At the DFT (LDA) level, NbSc2LiC2 (space group P63/mmc) (compare: elements) shows a volume in the local-density approximation of 15.35 A^3/atom and an E_f (LDA) of -0.529 eV/atom.

According to DFT (LDA), GaDy3Ba6O12 (space group P2/c) (compare: mixture) (remark: 4f levels left out) has a volume in the local-density approximation of 16.01 A^3/atom and an E_f (LDA) of -3.174 eV/atom.

At the DFT (LDA) level, Pd4Rh5Ti2Mg (space group Pmm2) (compare: mixture) shows a volume in the local-density approximation of 13.80 A^3/atom and an E_f (LDA) of -0.584 eV/atom.

At the DFT (LDA) level, ScKRb2F6 (space group R3) (compare: structure) shows a volume in the local-density approximation of 17.90 A^3/atom and an E_f (LDA) of -3.483 eV/atom. In the lab, ScKRb2F6 (P21/c) shows a volume of 18.17 Å³/atom (150 K, diffraction).

At the DFT (LDA) level, CoWP (space group Pnma) (compare: mixture) shows a volume in the local-density approximation of 11.62 A^3/atom and an E_f (LDA) of -0.602 eV/atom.

At the DFT (LDA) level, MgCoIO6 (space group P312) (compare: mixture) shows a volume in the local-density approximation of 10.19 A^3/atom and an E_f (LDA) of -1.412 eV/atom.

According to DFT (LDA), Sn3Ru5Mg2 (space group C2/m) (compare: mixture) has a volume in the local-density approximation of 15.20 A^3/atom and an E_f (LDA) of -0.123 eV/atom.

At the DFT (LDA) level, CaSm4Ni2B6 (space group R-3m) (compare: mixture) (remark: 4f levels left out) shows a volume in the local-density approximation of 15.20 A^3/atom and an E_f (LDA) of -0.463 eV/atom.